With r2SCAN meta-GGA, we obtain for PdSb2 (Pa-3) a volume of 23.1 A^3/atom. As measured, PdSb2 (Pa-3) has a volume of 22.45 Å³/atom (diffraction).

Calculations on NbZr2O6 (I4/mmm) (+2.4% biaxial strain in the (110) plane) with DFT (PBE) yield a computed electronic band gap of 0.00 eV.

With PBE+U, we obtain for KSrCrO3 (Cmce) a lattice parameter a of 5.653 Å, a unit-cell edge length b of 11.34 Å and a lattice parameter c of 12.59 Å.

With DFT (PBE), we obtain for YScAlN3 (Imm2) (P = 4 GPa) a direction-averaged hole mass m_h (harmonic mean) of 0.384 m₀.

Calculations on PrBi2O4I (P4/mmm) (P = 16 GPa) with HSE06 hybrid DFT yield a net magnetic moment μ of 0.25 μ_B/atom.

With r2SCAN meta-GGA, we obtain for ordered Ta0.5Nb1.5CN (I4/mmm) ((001) biaxial strain, ε = -1%) a lattice parameter a of 4.395 Å, a lattice parameter c of 8.931 Å, a volumetric mass density of 9.853 g/cm³, an avg. NN distance r_NN of 2.197 Å, a shortest center-to-vertex distance in the Nb coordination polyhedron of 2.197 Å and a maximum distance from Nb to its first-shell neighbors of 2.259 Å.

With DFT (PBEsol), we obtain for ordered In0.75Ga0.25As (Cm) a lattice parameter a of 14.03 Å, a unit-cell edge length b of 4.227 Å, a lattice parameter c of 7.334 Å, a volumetric mass density of 5.537 g/cm³, an avg. NN distance r_NN of 2.544 Å and a ∠(a, c) of the conventional cell of 99.97 degrees.

Calculations on YScH6O6 (P-6) with HSE06 hybrid DFT yield a computed E_g^dir of 5.962 eV.

Calculations on GaB2P3 (Cmc2_1) ((100) biaxial strain, ε = +2.4%) with DFT (PBE) yield a lattice parameter a of 3.363 Å, a unit-cell edge length b of 18.50 Å, a lattice parameter c of 5.791 Å, a volumetric mass density of 3.397 g/cm³, an avg. NN distance r_NN of 2.063 Å and a shortest center-to-vertex distance in the B coordination polyhedron of 2.007 Å.

Calculations on costibite CoSbS (Pmn21) (-3% biaxial strain in the (100) plane) with r2SCAN meta-GGA yield a volume of 16.3 A^3/atom. As measured, unstrained CoSbS (Pmn21) has a volume of 17.15 Å³/atom (diffraction).

With LDA (VWN), we obtain for P-AuBr an electron effective mass m* of 0.70 m₀.

Calculations on Ga2AlPAs2 (P3m1) ((11-20) biaxial strain, ε = +1.5%) with DFT (PBEsol) (remark: without LO-TO splitting) yield a maximum zone-center phonon frequency (no LO-TO splitting) of 404 1/cm.

With MACE-MPA-0 (machine-learned potential), we obtain for Sr3GaNbO7 (I4mm) ((001) biaxial strain, ε = +1%) an energy difference ΔE with respect to the unstrained lattice of 1.547 meV/atom and an average in-plane normal stress (+ tensile, − compressive) of 1.720 GPa.

Calculations on SrMgOS (R3m) (P = 12 GPa) with HSE06@PBE yield a computed electronic band gap of 3.61 eV.

Calculations on Cd2PF (R-3m) with DFT (PBE) yield a density of electronic states g(E) within roughly 0.2 eV on either side of the Fermi level of 0.185 states/eV per atom and an average band velocity magnitude at E_F of 4.438 10⁵ m/s.

Calculations on K2S (P63/mmc) with GW (G0W0 from LDA) yield a computed electronic band gap of 4.00 eV.

With MACE-MPA-0 (machine-learned potential), we obtain for NbW (Pm-3m) a shear modulus (VRH average) of 84.04 GPa, a modulus of elasticity (Hill average) of 228.5 GPa and a total-energy difference E − E_Cmmm of 10.21 meV/atom.

With optB86b-vdW, we obtain for Ag2TaNbO6 (R3) (+4.5% biaxial strain in the (0001) plane) (remark: doubtful) a direction-averaged hole mass m_h (harmonic mean) of 2.412 m₀.

With PET-OMat-S (machine-learned potential), we obtain for DyPtBi (F-43m) (-1% biaxial strain in the (001) plane) a volume of 25.2 A^3/atom.

Calculations on InAl3C3 (P-6m2) with PW91 yield a density of electronic states g(E) within roughly 0.2 eV on either side of the Fermi level of 0.263 states/eV per atom.

Calculations on ordered Ge0.5Sn0.5O2 (Cmmm) ([010] axis strained uniaxially by +3%) with rigid-ion Morse (force field) (remark: without LO-TO splitting) yield a maximum zone-center phonon frequency (no LO-TO splitting) of 890 1/cm.

With DFT (PBE), we obtain for ordered Hg0.5Zn0.5Te (P3m1) a ΔH_f of -0.28 eV per atom.

Calculations on Mn2FeCo (P4/mmm) with DFT (PBEsol) (remark: doubtful) yield an electronic density of states at the Fermi level N(E_F) of 0.887 states/eV per atom.

With DFT (PBE), we obtain for Si (Ia-3) (at 4.5 GPa) a computed electronic band gap of 0.00 eV. In the lab, Si (BC8, Ia-3) at ambient pressure shows a band gap of 0.03 eV (direct).

With DFT (PBEsol), we obtain for TiW (Pm-3m) (-1% biaxial strain in the (001) plane) a volumetric mass density of 12.49 g/cm³, an avg. NN distance r_NN of 2.715 Å, a shortest center-to-vertex distance in the W coordination polyhedron of 2.715 Å, a maximum distance from W to its first-shell neighbors of 2.715 Å and a strain perpendicular to the (001) plane of 1.465 %.

Calculations on LaMnCoGe2 (I-4m2) with DFT (PBE) (remark: not the ground state; doubtful) yield a net magnetic moment μ of 0.45 μ_B/atom.

With r2SCAN meta-GGA, we obtain for VW2MoSi8 (P2/m) ((010) biaxial strain, ε = +1%) a density of electronic states g(E) within roughly 0.4 eV on either side of the Fermi level of 0.241 states/eV per atom, an energy difference ΔE with respect to the unstrained lattice of 4.598 meV/atom and an average in-plane normal stress (+ tensile, − compressive) of 5.455 GPa.

Calculations on NbO2 (C2/m) with r2SCAN meta-GGA yield a lattice parameter a of 13.20 Å, a unit-cell edge length b of 3.867 Å, a lattice parameter c of 6.838 Å, a volumetric mass density of 5.112 g/cm³, an avg. NN distance r_NN of 1.928 Å and a ∠(a, c) of the conventional cell of 111.5 degrees. In the lab, NbO2 (tetragonal, I41/a) shows a density of 5.9 g/cm³ (theoretical density).

Calculations on Ir2CoAl3 (C2/m) ([010] axis strained uniaxially by +1.2%) with SevenNet-0 (machine-learned potential) yield a volume of 13.2 A^3/atom.

With DFT-LDA, we obtain for RuAl (P2_13) a density of electronic states g(E) within roughly 0.2 eV on either side of the Fermi level of 0.740 states/eV per atom.

With DFT-LDA, we obtain for Nb4CAs3 (P3m1) a density of electronic states g(E) within roughly 0.4 eV on either side of the Fermi level of 0.500 states/eV per atom.

Calculations on cubic double perovskite Sr2CrReO6 ((001) biaxial strain, ε = -0.5%) with DFT (PBE) (remark: doubtful) yield a volumetric mass density of 6.984 g/cm³, an avg. NN distance r_NN of 2.120 Å, a shortest center-to-vertex distance in the Sr coordination polyhedron of 2.769 Å, a maximum distance from Sr to its first-shell neighbors of 2.781 Å and a strain perpendicular to the (001) plane of 0.385 %.